At the WC level, the B3 AlP(110) surface (9.7-Å-thick slab) (remark: doubtful: it includes the strain energy of another functional's geometry) shows a surface energy of 0.99 J/m².

At the revPBE level, In₂AlPAs₂ in P3m1 shows a hole mass (harmonic mean over directions) of 0.103 m_e.

At the r2SCAN level, Tl₄Se₃S in Fmm2 shows an electron effective mass of 0.24 electron masses.

According to PBE, the rutile-type IrO₂(110) surface (12.6-Å-thick slab) has a density of states within about 0.2 eV of the Fermi level of 0.610 states/eV per atom.

According to revPBE+D3, the (110) surface of zinc-blende ZnS in F-43m (9.6 Å film) has an ionization energy of 5.99 eV. Experiment gives it an ionisation energy of 7.5 eV ((110) face, photoemission).

According to PBE+D3(BJ), Mg₃CdO₄ in Pm3̄m (remark: doubtful: it includes the strain energy of another functional's geometry) has an energy of mixing from MgO and CdO in the Fm-3m structure of 132.5 meV/atom.

According to PBE, Ga₃SbAs₂ in P3m1 has a lattice constant a of 4.188 Å and a lattice constant c of 10.26 Å.

According to PBE+D3(BJ), AuCuSn2 in Imm2 has a density of states within about 0.2 eV of the Fermi level of 0.308 states/eV per atom.